Computed values

When Sr3Ga2O6 [Pa-3] (no spin) is calculated with r²SCAN, the bulk modulus is 88 GPa. We ran PBEsol on WC-type NV and found that its bulk modulus is 364 GPa. In experiments on NV (Fm-3m), the bulk modulus is 267.7 GPa (film, from elastic constants measured by line-focus acoustic microscopy). When BaSr2Br6 (barium strontium bromide) [P-31m] is calculated with r²SCAN, the bulk modulus is 20 GPa. When Ni2TiAl [Fm-3m] is calculated with r²SCAN, the bulk modulus is 181 GPa. When Co2O10P3 [P-1] is calculated with r2SCAN+U+rVV10, the bulk modulus is 45 GPa. We ran r2SCAN+rVV10 on Ge5Te6 [R-3m] and found that its bulk modulus is 40 GPa. When Bi2Mg4O9 [P-3c1] is calculated with r²SCAN, the bulk modulus is 141 GPa. We ran r²SCAN on PbCdF6 (lead cadmium fluoride) [R-3] and found that its bulk modulus is 18 GPa. We ran r²SCAN on Ge3LiSbTe5 [Cm] and found that its bulk modulus is 29 GPa. When argyrodite ClLi6O5P is calculated with r²SCAN, the bulk modulus is 66 GPa. We ran r²SCAN on CN3Ti6 [P21/m] and found that its bulk modulus is 214 GPa. When BaCd intermetallic [Pm-3m] is calculated with r²SCAN, the bulk modulus is 22 GPa. When MgCoO2 (magnesium cobalt oxide) [P21/m] is calculated with r2SCAN+U, the bulk modulus is 179 GPa. When Sc2ZnN (scandium zinc nitride) [P63/mmc] is calculated with r²SCAN, the bulk modulus is 105 GPa. When Li2CaAl2Si2 (lithium calcium aluminum silicide) [R-3m] is calculated with r²SCAN, the bulk modulus is 58 GPa. We ran r²SCAN on Al4C2SSe [I-4] and found that its bulk modulus is 115 GPa. We ran r²SCAN on ZrMoN2 (zirconium molybdenum nitride) [P4/mmm] and found that its bulk modulus is 258 GPa. When Bi2IInSe4 [C2/m] is calculated with r2SCAN+rVV10, the bulk modulus is 30 GPa. When ZrTi2O6 (zirconium titanium oxide) [P1] is calculated with r2SCAN+U, the bulk modulus is 180 GPa. We ran r2SCAN+U on LaCu2O4 (lanthanum copper oxide) [C2/c] and found that its bulk modulus is 156 GPa. When Ti4Cu2O (titanium copper oxide) [Fd-3m] (no spin) is calculated with r²SCAN, the bulk modulus is 167 GPa. When Br2ClSc [C2/m] is calculated with r2SCAN+rVV10, the bulk modulus is 15 GPa. We ran r²SCAN on AlVO4-type AlO4P [P-1] and found that its bulk modulus is 144 GPa. When AlO4P (α-quartz type, P3121) is measured, the bulk modulus is 29.3 GPa (298 K, adiabatic, Hill average from single-crystal constants, ultrasonic pulse). We ran r²SCAN on Mg6Ni16As7 (magnesium nickel arsenide) [Fm-3m] and found that its bulk modulus is 151 GPa. We ran r²SCAN on CaMgF4 (calcium magnesium fluoride) [C2/c] and found that its bulk modulus is 85 GPa. We ran r²SCAN on NaP5 [Pnma] and found that its bulk modulus is 41 GPa. We ran r²SCAN on tetragonal NiZn and found that its bulk modulus is 171 GPa. We ran r2SCAN+U on Mn3WO6 (manganese tungsten oxide) [R-3] and found that its bulk modulus is 138 GPa. We ran r²SCAN on beta-Ga2Se3 [Cc] and found that its bulk modulus is 35 GPa. Measurements on Ga2Se3 (Cc) find a bulk modulus of 51 GPa (powder, high-pressure X-ray diffraction). We ran r²SCAN on LiAgAl2Se4 (lithium silver aluminum selenide) [I-4] and found that its bulk modulus is 48 GPa. We ran r²SCAN on Sr3Sc4O9 (strontium scandium oxide) [R3] and found that its bulk modulus is 133 GPa. We ran r²SCAN on chalcopyrite GeMgP2 and found that its bulk modulus is 71 GPa.